* RuGa2 (Fddd): optB86b-vdW theoretical electronic band gap 0.11 eV [measured: band gap = 0.36 eV (polycrystal, 95% dense, Arrhenius fit of resistivity above 500 K)]
* FeB-type MnB (Pnma): vdW-DF3-opt2 magnetic moment per atom 0.90 μB per atom [measured: saturation moment per atom = 0.96 μB (extrapolated to 0 K)]
* Ba₃ThSe₇ (Imm2, #44): r2SCAN V/N 32.1 Å^3/atom
* CsCl-type HfRh: r2SCAN ΔHf -0.88 eV per atom [measured: formation enthalpy = -192 kJ/mol (give or take 0.023)]
* CdCl2-type nickel iodide: rVV10 cell length a 3.992 angstrom, c 19.290 angstrom [measured: a = 3.895, c = 19.63 Å (CdCl2 type, X-ray diffraction)]
* γ-copper(I) iodide (F4̄3m, #216): HSE06+D3 maximum Gamma-point phonon wavenumber with the LO-TO correction 160 cm⁻¹, longitudinal-optical (LO) phonon frequency at the Brillouin zone center 160 cm⁻¹ [measured: zone-centre LO phonon = 147 cm⁻¹ (zinc blende, 190 K, Raman)]
* Pb₅S₂I₆ (C2/m, #12): PBE cell length a 15.073 angstrom, lattice parameter b 4.510 angstrom, c 15.103 angstrom, angle β between lattice vectors a and c 98.88 ° [measured: a = 14.338, b = 4.437, c = 14.552 Å (single crystal, single-crystal X-ray diffraction, on the paper's own axes)]
* Heusler Pd₂HfIn: B3LYP V/N 18.3 Å^3/atom
* LaAgSb₂ (P4/nmm, #129): r²SCAN0 V/N 26.6 Å^3/atom
* fluorite cadmium fluoride: vdW-DF2 V/N 14.2 Å^3/atom [measured: volume = 13.03 Å³/atom (diffraction)]
* Pb3(B3O7)(NO3) (Pnma), on the r2SCAN structure: HISS theoretical Eg (direct) 5.03 eV
* Magnéli phase V₅O₉: r²SCAN0 magnetic moment per atom 0.50 μB per atom